Calculated properties

| crystal | space group | case | expt. | theory | remark | result |
|---|---|---|---|---|---|---|
| trigonal ZnCd$_3$Se$_3$Te | #156 | - | - | PBE | - | mean electron mass 0.07 m_e |
| orthorhombic Ga$_2$CuLiS$_4$ | #39 | - | - | MS2 | - | calculated band gap 1.54 eV |
| orthorhombic Cr$_2$Ba$_4$O$_7$ | #64 | - | - | PBE+U | - | volume 16.8 Å³/atom |
| trigonal ordered In$_{0.5}$Ga$_{0.5}$N | #156 | - | - | LAK | - | volume 14.0 Å³/atom |
| tetragonal NbLaC$_2$ | #123 | - | - | PBE | - | energy of formation 0.18 eV/atom |
| tetragonal PdPtSi | #119 | - | - | r²SCAN | - | energy of formation -0.72 eV/atom |
| cubic ZnCuAs | #216 | - | - | PBEsol | - | bulk modulus 91 GPa |
| trigonal WSeTe | #156 | - | - | LDA | doubtful: it includes the strain energy of another functional's geometry | energy of formation -0.32 eV/atom |
| trigonal ReMoS$_4$ | #164 | - | - | r²SCAN | - | density of states within about 0.4 eV of the Fermi level 0.434 states/eV per atom |
| MgSiN2 | P3m1 | - | - | PET-MAD-S 1.6 (machine-learned potential) | - | energy of formation -1.03 eV/atom |
| trigonal ordered Ga$_{0.25}$Al$_{0.75}$N | #156 | -0.5% equibiaxial strain in (0001) | Ga0.25Al0.75N (alloy, P63mc): band gap 5.2 eV (film, doped, 295 K, photoluminescence) | PBEsol | - | calculated smallest direct gap 3.316 eV |
| gamma-ZrH | #131 | at p = 3 GPa | - | LDA | - | density of states within about 0.2 eV of the Fermi level 0.513 states/eV per atom; mean Fermi velocity 3.848 10⁵ m/s |
| rhombohedral MnO | #166 | -3% equibiaxial strain in (0001) | - | PET-OMat-S (machine-learned potential) | doubtful | energy relative to the unstrained cell 17.58 meV/atom; mean in-plane stress, positive in tension -8.655 GPa |
| rhombohedral InAgPI | #160 | in the NaInPI lattice | - | PBEsol | doubtful | mean distance from the Ag site to its 6 nearest neighbours 3.037 Å |
| rhombohedral Al$_4$GaPAs$_4$ | #160 | - | - | PET-OMat-S+D3(BJ) (machine-learned potential) | - | elastic constant C44 36.20 GPa; Poisson's ratio (Hill average) 0.266; Vickers hardness (empirical estimate) 6.219 GPa; longitudinal speed of sound in a polycrystal 5.838 km/s; transverse speed of sound in a polycrystal 3.296 km/s; elastic Debye temperature 388.0 K |
| NaCo5O3F5 | Cm | - | - | PBE | not the ground state | lattice constant a 10.59 Å; lattice constant b 5.994 Å; lattice constant c 6.236 Å; density 4.649 g/cm³; mean distance to the nearest neighbour 1.976 Å; β of the conventional cell 123.8 ° |
| tetragonal RbO$_3$ | #140 | - | - | SevenNet-l3i5 (machine-learned potential) | - | shear modulus (Hill average) 6.95 GPa; Young's modulus (Hill average) 17.85 GPa; elastic constant C11 23.02 GPa; elastic constant C12 6.79 GPa; elastic constant C13 9.29 GPa; elastic constant C33 28.25 GPa |
| rhombohedral AlScLa$_2$O$_6$ | #148 | - | - | PBEsol | - | lattice constant a 5.556 Å; lattice constant c 13.36 Å; density 6.218 g/cm³; mean distance to the nearest neighbour 2.024 Å; shortest distance from La to its first shell of neighbours 2.398 Å; longest distance from La to its first shell of neighbours 2.398 Å |
| monoclinic TaHfC$_2$ | #12 | C2/m ordered phase | - | PET-OMAD-S (machine-learned potential) | - | energy of formation -0.90 eV/atom |
| NaZnHCl2 | Pmmm | at 5 GPa | - | PBE | - | hole mass (harmonic mean over directions) 1.123 m_e |
| B-Ta$_2$O$_5$ | #15 | at p = 6 GPa | Ta2O5 (C2/c): a = 12.785, b = 4.854, c = 5.528 Å (X-ray powder diffraction, on the paper's own axes); Ta2O5 (orthorhombic) at ambient pressure: density 8.02 g/cm³ (theoretical density) | r²SCAN | - | lattice constant a 12.72 Å; lattice constant b 4.804 Å; lattice constant c 5.470 Å; density 9.098 g/cm³; mean distance to the nearest neighbour 1.891 Å; shortest distance from Ta to its first shell of neighbours 1.841 Å |
| epsilon-Ag3Sn | Pmmn | +2.4% biaxial strain in the (010) plane, other dimensions held | - | rSCAN | - | density of states within about 0.2 eV of the Fermi level 0.279 states/eV per atom |
| monoclinic ordered In$_{0.375}$Al$_{0.625}$Sb | #8 | - | - | PET-OMat-S (machine-learned potential) | - | energy of formation -0.12 eV/atom |
| WC-type MoN | #187 | - | a = 2.86, c = 2.804 Å (WC type); MoN (hexagonal): density 9.2 g/cm³ (298 K) | PBEsol | - | lattice constant a 2.844 Å; lattice constant c 2.826 Å; density 9.223 g/cm³; mean distance to the nearest neighbour 2.166 Å; shortest distance from N to its first shell of neighbours 2.166 Å; longest distance from N to its first shell of neighbours 2.166 Å |